Computed values

Co2AgCu in P2/m, +1.5% (001) biaxial strain; PET-OMat-S (machine-learned potential); strain energy per atom 5.627 meV per atom; average in-plane normal stress (+ tensile, − compressive) 4.458 GPa
HfSn3S8 in C2/m; PBE+D3(BJ); E_form -0.79 eV per atom
AgIn in P3m1; DFT-PBEsol; unit-cell edge length a 3.118 angstrom; lattice constant c 9.674 angstrom; density 9.082 g/cc; mean distance to the closest neighbouring atom 2.895 angstrom
CdI2-type HfSe2; HSE06@PBE; calculated Eg (direct) 2.282 eV [observed: smallest direct gap = 2.02 eV (1T, reflectivity)]
Mg4HfSiO8 in C2/m, at p = 4 GPa; DFT-PBE (remark: doubtful); hole conductivity effective mass (directional harmonic mean) 3.324 m_e
chalcopyrite CuGaSe2; SevenNet-0 (machine-learned potential); lowest zone-centre optic mode frequency (negative when imaginary) 52.31 cm⁻¹
hexagonal Ge2Sb2Te5 in P-3m1, +1.2% shear, axes [0001] and [1-100]; HSE06@PBE; calculated Eg (direct) 0.492 eV [observed: unstrained Ge2Sb2Te5 (hexagonal, P-3m1): optical gap = 0.5 eV]
YSc3In3N7 in I4mm, +5.4% shear, axes [110] and [001]; PET-OMat-S (machine-learned potential); strain energy per atom 14.21 meV per atom; stress in shear 6.711 GPa
TaRuO4 in P2_1/c; DFT-PBE (remark: doubtful); density of electronic states g(E) within roughly 0.4 eV on either side of the Fermi level 0.494 states/eV per atom; near-EF spin polarization -48.94 %
In2GaSe2S2 in P3m1, at p = 2 GPa; r2SCAN+D3(BJ); calculated energy gap 0.00 eV
Ru2PtNiGe4 in Pm, +1% axial strain in the [100] direction; AM05; density of electronic states g(E) within roughly 0.4 eV on either side of the Fermi level 0.435 states/eV per atom
CsCdBr3 in P6_3/mmc, +5.4% shear, axes [11-20] and [1-100]; revPBE; calculated energy gap 2.99 eV [observed: unstrained CsCdBr3 (P63/mmc): optical gap = 4.1 eV (experimental value quoted from earlier work)]
Fe3Pt in P-4m2; SevenNet-l3i5 (machine-learned potential) (remark: doubtful); V/N 13.1 Å3/atom [observed: Fe3Pt (Pm-3m): volume = 12.97 Å³/atom (diffraction)]
W2MoN3 in Amm2, +1.5% (010) biaxial strain; DFT-PBE (remark: doubtful); strain energy per atom 10.32 meV per atom
ordered Ga0.5Al0.5N in P3m1, -2.4% (11-20) biaxial strain; DFT-PBE; strain energy per atom 15.30 meV per atom; average in-plane normal stress (+ tensile, − compressive) -9.139 GPa
YIn3Te4 in I422; DFT-r2SCAN; unit-cell edge length a 7.894 angstrom; lattice constant c 7.596 angstrom; density 6.622 g/cc; mean distance to the closest neighbouring atom 3.092 angstrom